Computed values

At the SCAN+rVV10 level, Hf1 O2 (Pca2_1, no. 29) (under biaxial strain of +2% in the (100) plane) shows a cell volume per atom of 11.1 Å³ per atom. Experiment gives unstrained Hf1 O2 (P21/c) a volume of 11.53 Å³/atom (diffraction). At the PET-OMat-S (machine-learned potential) level, Cl4 La4 S1 Se3 (Pm, no. 6) (under biaxial strain of -1.2% in the (001) plane) shows a cell volume per atom of 24.8 Å³ per atom. At the LDA level, O6 Sr1 Ta2 (P4/mmm, no. 123) shows a cell volume per atom of 13.3 Å³ per atom. Experimentally, O6 Sr1 Ta2 (Pnma) has a volume of 13.12 Å³/atom (diffraction). At the HSE06 level, Rb5NaO2Te (P4/mmm) shows a cell volume per atom of 35.8 Å³ per atom. At the TM level, Cs2LiRhF6 (P-3m1) shows a cell volume per atom of 16.5 Å³ per atom. At the PBEsol level, Cr3 S1 Se5 V1 (P1, no. 1) shows a cell volume per atom of 18.3 Å³ per atom. At the r2SCAN level, Be3Zn3Se5Te (P3m1) shows a cell volume per atom of 20.9 Å³ per atom. At the HSE06 level, As1 Sb3 (R-3m, no. 166) shows a cell volume per atom of 29.4 Å³ per atom. At the PBEsol level, Al4 N1 Sb3 (I-42m, no. 121) shows a cell volume per atom of 22.7 Å³ per atom. At the MACE-MPA-0 (machine-learned potential) level, As1 N1 Y2 (P4/mmm, no. 123) shows a cell volume per atom of 20.1 Å³ per atom. According to PET-OMat-S (machine-learned potential), Bi2 Sn1 Zn1 (I-42d, no. 122) (under uniaxial strain of +0.75% in the [001] direction) has a cell volume per atom of 36.4 Å³ per atom. At the HSE06+D3(BJ) level, S1 Se5 Ti3 (P31m, no. 157) shows a cell volume per atom of 19.9 Å³ per atom. At the PBEsol level, Br6 K2 La1 Rb1 (R3, no. 146) (under biaxial strain of +1% in the (0001) plane) shows a cell volume per atom of 40.8 Å³ per atom. At the PBEsol level, cubic ReO3 (Pm-3m, no. 221) (at 12 GPa) shows a cell volume per atom of 12.6 Å³ per atom. Experimentally, ReO3 (Pm-3m) at ambient pressure has a volume of 13.02 Å³/atom (diffraction). According to LDA, P2 Pb1 Zn1 (I-42d, no. 122) (under biaxial strain of +1% in the (001) plane) has a cell volume per atom of 22.8 Å³ per atom. At the HSE06 level, Au2 V1 (Immm, no. 71) (remark: not the ground state; doubtful: it relaxed to a cell whose proportions differ from the given one's by over 8%) shows a cell volume per atom of 17.3 Å³ per atom. When Au2 V1 (Cmcm) is measured, the volume is 15.93 Å³/atom (diffraction).